Q: What does HSE06 give for Hf2CrPt (P4/mmm)?
A: The total magnetic moment per atom is 0.26 μB per atom.

Task: estimate the PBEsol+SOC result for MnNi5Ga2 (I4/mmm) (remark: not the ground state).
Answer: total magnetic moment per atom 0.59 μB per atom

Q: What does r²SCAN+rVV10 give for ZnPt4Ni2Pd2 (Imm2)?
A: The total magnetic moment per atom is 0.32 μB per atom.

Q: What does AM05 give for RbRuF6 (R-3m)?
A: The total magnetic moment per atom is 0.38 μB per atom.

Q: What does r²SCAN give for CuSbF6 (Fm-3m)?
A: The total magnetic moment per atom is 0.01 μB per atom.

Q: What does AM05 give for UCuP2 (I4/mmm) (+4.5% biaxial strain in the (001) plane, other dimensions held)?
A: The total magnetic moment per atom is 0.42 μB per atom.
Experimentally, UCuP2 (I4/mmm) has a net moment of 0.245 μB/atom (by magnetic measurements, on a single crystal).

Q: What does LDA give for GdLiS2 (R-3m) (on the lattice of GdInS2)?
A: The total magnetic moment per atom is 1.75 μB per atom.

Q: What does rVV10 give for VNi2Se6 (C2/m) (on the lattice of VNi2Te6)?
A: The total magnetic moment per atom is 0.17 μB per atom.

Task: estimate the r²SCAN result for Ca2VO4 (I-42d) (spins ferromagnetic).
Answer: total magnetic moment per atom 0.14 μB per atom

Task: estimate the LDA result for MnPtPdNi5 (P4/mmm).
Answer: total magnetic moment per atom 0.58 μB per atom

Q: What does PBEsol give for NbCo (R-3m)?
A: The total magnetic moment per atom is 0.38 μB per atom.

Q: What does SOGGA give for Y2FeC (Immm) (+1% biaxial strain in the (001) plane)?
A: The total magnetic moment per atom is 0.22 μB per atom.

Task: estimate the r²SCAN result for ZrMn2Pd9 (P4/mmm) (+2.4% uniaxial strain along [100]).
Answer: total magnetic moment per atom 0.77 μB per atom

Q: What does r²SCAN+SOC give for ScPtCo2 (P4/mmm)?
A: The total magnetic moment per atom is 0.70 μB per atom.

Task: estimate the WC result for HfFe5 (F-43m) (+2% biaxial strain in the (001) plane, other dimensions held).
Answer: total magnetic moment per atom 1.71 μB per atom

Q: What does OFR2 give for WCo2Pt (I-4m2) (spins ferromagnetic)?
A: The total magnetic moment per atom is 0.45 μB per atom.

Task: estimate the HSE06 result for VO2 (Cmcm) (+0.75% biaxial strain in the (001) plane).
Answer: total magnetic moment per atom 0.33 μB per atom

Task: estimate the HISS result for NpRu2Ge2 (I4/mmm).
Answer: total magnetic moment per atom 0.79 μB per atom

Task: estimate the PBEsol result for Fe2InGa3Se8 (C2) (spins alternating (001) planes).
Answer: total magnetic moment per atom 0.00 μB per atom

Task: estimate the r²SCAN result for Nb3WFe2 (P4/mmm).
Answer: total magnetic moment per atom 0.39 μB per atom

Q: What does PBEsol give for FeRuPd2 (P3m1)?
A: The total magnetic moment per atom is 0.50 μB per atom.

Task: estimate the LDA result for ReNi7 (Fm-3m).
Answer: total magnetic moment per atom 0.08 μB per atom

Task: estimate the PBEsol result for Heusler Co2FeIn (Fm-3m).
Answer: total magnetic moment per atom 1.27 μB per atom

Q: What does LDA give for Mg2FeO4 (Cmmm) (spins parallel)?
A: The total magnetic moment per atom is 0.29 μB per atom.

Q: What does r²SCAN give for Fe5Ni6Al (Immm)?
A: The total magnetic moment per atom is 1.50 μB per atom.

Q: What does PBEsol give for Ca2NiN2 (I4/mmm) (+3.6% shear strain between [001] and [110]) (remark: doubtful: it relaxed to a cell whose proportions differ from the given one's by over 8%)?
A: The total magnetic moment per atom is 0.00 μB per atom.

Q: What does LDA give for MnFe2Al3 (Cmmm) (at 8 GPa)?
A: The total magnetic moment per atom is 0.47 μB per atom.

Task: estimate the HSE06 result for Mo2AlCo5 (Amm2).
Answer: total magnetic moment per atom 1.09 μB per atom

Q: What does r²SCAN give for CoNi12Ga3 (P4/mmm)?
A: The total magnetic moment per atom is 0.45 μB per atom.

Q: What does vdW-DF-cx give for Nb2Co3NiSi4 (P-4m2)?
A: The total magnetic moment per atom is 0.01 μB per atom.

Task: estimate the r²SCAN result for Sc2TiInO6 (R3) (at 6 GPa).
Answer: total magnetic moment per atom 0.10 μB per atom

Task: estimate the r²SCAN result for MnFe3Co3 (Fmm2).
Answer: total magnetic moment per atom 2.45 μB per atom